DFT results

Within r²SCAN, Pb5SnSe4S2 in P2/m is found to have a mixing enthalpy with respect to P2/m Pb5SnS6 and P2/m Pb5SnSe6 of 9.836 meV per atom.

Within PBEsol, the (11-20) face of InAl4AsSb4 in R3m (slab thickness = 4.3 Å) is found to have a CBM depth below vacuum of 3.75 eV.

Within vdW-DF2, a (100) thin film of HfGe2BiO8 (approx. thickness 10 Å, S instead of the outermost O) is found to have a vacuum work function of 6.34 eV.

Within PBEsol+DMFT, a Cr(Al) center in Mn-Al compound MnAl in Pm-3m (substitution level 1/16) is found to have a largest long-lived d-shell local moment in the paramagnetic state of 2.518 μB and a largest instantaneous d-shell magnetic moment of 3.081 μB.

Pb2SnS2Se in P-3m1 was studied in SevenNet-l3i5 (machine-learned potential), where its C44 equals 36.45 GPa, its Poisson's ratio (Voigt–Reuss–Hill average) equals 0.302, its vL (polycrystal) equals 3.465 km/s, its polycrystalline transverse sound velocity equals 1.845 km/s and its Debye temperature derived from elastic moduli equals 203.8 K.

zirconium titanium cobalt phosphide (ZrTi2Co6P6) in Fmmm was studied in r²SCAN, where its atomic volume equals 12.2 Å^3/atom.

Within r2SCAN+D3(BJ), platinum palladium sulfide (PtPdS4) in C2/m is found to have a hole eff. mass (directional harmonic avg.) of 1.757 m0.

Within r²SCAN, vanadium molybdenum silicide (V3Mo3Si2) in R32 is found to have a cell parameter a of 6.753 Å, a c of 8.270 Å, a density ρ of 7.577 g/cc, an average distance from each atom to its closest neighbor of 2.449 Å and a smallest interatomic separation of 2.388 Å.

The (11-20) face of niobium carbide (Nb2C) in P-3m1 (slab thickness = 7.8 Å) was studied in optB88-vdW, where its computed band gap Eg equals 0.00 eV. Measurements on bulk NbC0.5 (alloy, orthorhombic) find a band gap of 0 eV (a metal, no gap).

Within HSE06, a C(N) center in GaAlNSb in Cc (substitution level 1/8) is found to have a ΔE_sub of 2.34 eV.

Gd2Sn2O7 in Fd-3m was studied in EV93, where its largest atomic spin magnetic moment equals 6.754 μB. When it is measured, the ordered moment is 6 μB (pyrochlore, for Gd, 0.1 K, powder neutron diffraction).

Within HSE06, the (110) face of Nb-Ag compound Nb3Ag2 in I4/mmm (slab thickness = 9.5 Å) is found to have a mean density of states in a window of roughly ±0.2 eV centred on EF of 0.512 states/eV per atom.